Calculated properties

Formula & Space group & Case & Theory & Remark & Result & expt. \\
\hline
CdHgZn2S4 & No. 82 & - & TASK & - & computed smallest direct gap 2.251 eV & - \\
ScBSe3 & No. 167 & - & GGA-PBEsol & without LO-TO splitting & highest Γ-point phonon frequency 721 cm⁻¹ & - \\
AgCuGa2O4 & No. 187 & - & r²SCAN & without LO-TO splitting & highest Γ-point phonon frequency 741 cm⁻¹ & - \\
Rb2InSbTe4 & P2/m & - & GGA-PBEsol & - & lowest Γ-point phonon frequency excluding acoustic modes (imaginary reported as negative) 32.43 cm⁻¹ & - \\
elemental selenium & No. 12 & at 1 gigapascals & HSE06+D3(BJ) & doubtful: it relaxed to a cell whose proportions differ from the given one's by over 8% & computed band gap 0.00 eV & Se (gray, helical chains, P3121) at ambient pressure: band gap 1.84 eV \\
Mg2Hg4Se3S3 & No. 1 & - & HSE & - & computed band gap 1.34 eV & - \\
BaSi & Cmcm & - & MACE-MPA-0 (machine-learned potential) & - & lowest Γ-point phonon frequency excluding acoustic modes (imaginary reported as negative) 68.11 cm⁻¹ & - \\
BaCaSe2 & No. 166 & - & SevenNet-l3i5 (machine-learned potential) & - & volume 31.7 Å3/atom & - \\
ZnAl2O4 spinel & Fd-3m & -2.25% uniaxial strain along [111] & r2SCAN+D3(BJ) & - & strain energy Es 5.440 meV atom⁻¹; stress along the uniaxial loading direction (positive for tension) -8.246 GPa & - \\
strontium diiodide & No. 189 & - & r²SCAN & - & computed band gap 3.64 eV & - \\
Al2TeSe4 & No. 87 & - & HSE & - & computed smallest direct gap 2.638 eV & - \\
tetragonal tungstic oxide & No. 130 & - & MACE-MPA-0 (machine-learned potential) & - & volume 14.4 Å3/atom & volume 13.74 Å³/atom (diffraction) \\
Te5Se3O16 & No. 6 & - & r2SCAN+D3(BJ) & - & ΔHf -0.94 eV/atom & - \\
vacancy-ordered double perovskite Rb2HfCl6 & Fm-3m & - & GGA-PBEsol & - & computed band gap 4.04 eV & - \\
TaCuNi & No. 194 & using the TaIrNi cell parameters & GGA-PBEsol & - & ρλ figure of merit for basal-plane transport 12.83 10⁻¹⁶ Ω m²; ρλ figure of merit for c-axis transport 6.307 10⁻¹⁶ Ω m² & - \\
InGaSTe2 & No. 9 & - & r2SCAN+D4 & - & ⟨ε∞⟩ 7.251; n∞ (orientational average) 2.693 & - \\
Ba2ZnSi & No. 160 & using the Ba2AuSi cell parameters & r²SCAN & doubtful & phonon-limited basal-plane resistivity at 300 K 97.05 uOhm cm; phonon-induced electrical resistivity in the c direction at 300 K 183.1 uOhm cm; dimensionless electron–phonon coupling λel-ph 0.411; electronic mean free path at T = 300 K 5.622 nm & - \\
AlGa3GeO8 & No. 8 & - & r²SCAN & - & ΔHf -2.26 eV/atom & - \\
SrAlGaS2Se2 & No. 40 & - & MVS & - & computed band gap 3.73 eV & - \\
SrSbS2Cl & No. 12 & - & GGA-PBEsol & - & elastic-constant Debye temperature TD 197.1 K; hole effective mass mh* harmonically averaged over directions 3.167 m₀ & - \\
α-Sn & Fd-3m & - & r²SCAN & - & lattice parameter a 6.567 Å; ρ 5.569 g/cm^3; average nearest-neighbor distance 2.844 Å; mean interatomic distance between tin and its 4 nearest neighbouring atoms 2.844 Å & a = 6.46 Å (gray tin, diamond, 298 K), density 5.75 g/cm³ (grey tin, 293 K) \\
Sb2Al2PAs3 & R3m & - & GGA-PBEsol & without LO-TO splitting & highest Γ-point phonon frequency 370 cm⁻¹ & - \\
InAl2N3 & I-4m2 & +0.5% biaxial strain in the (001) plane & r2SCAN+rVV10 & - & computed band gap 2.18 eV & - \\
Rb2HgSiSe4 & No. 121 & using the K2HgSiSe4 cell parameters & GGA-PBEsol & - & computed band gap 1.87 eV & - \\